Computed values

1T-ZrTe$_2$ (space group P-3m1) by r²SCAN+D4 -> depth of a free layer's highest filled level below the vacuum's 4.95 eV, step in the vacuum level across a free layer 0.00 eV, calculated excess of a free layer's band gap over the crystal's 0.00 eV, net moment of a free layer 0 μB per nm², exfoliation energy 16.0 meV/Å²
TaNiIr (space group Imm2) by a learned potential, on a structure that the potential relaxed and DFT didn't -> volume by a learned potential, on a structure that it relaxed and DFT didn't 14.16 Å³ per atom, formation energy by a learned potential, on a structure that it relaxed and DFT didn't -0.435 eV per atom, energy above rivals by a learned potential, on a structure that it relaxed and DFT didn't 90 meV per atom
gamma-Ni$_2$SiO$_4$ by r²SCAN+U -> volume 9.3 Å³/atom; vs lab value: volume = 9.30 Å³/atom (293 K, diffraction)
In7HfGe7BO28 (space group P1), no spin by r²SCAN -> volume 12.5 Å³/atom